Computed values

Formula  Space group  observed  Functional  Result
monoclinic dinitrogen tetroxide  No. 14  -  HSE06 hybrid DFT  calculated smallest direct band-gap energy E_g,dir 4.25 eV
ZrO₂ (zirconia)  No. 87  ZrO2 (monoclinic, P21/c): smallest direct gap = 5.3 eV (electron energy loss spectroscopy); ZrO2 (phase not stated): band gap = 6.0 eV (298 K)  HSE06 hybrid DFT  calculated smallest direct band-gap energy E_g,dir 5.89 eV; calculated fundamental gap including spin–orbit effects 5.85 eV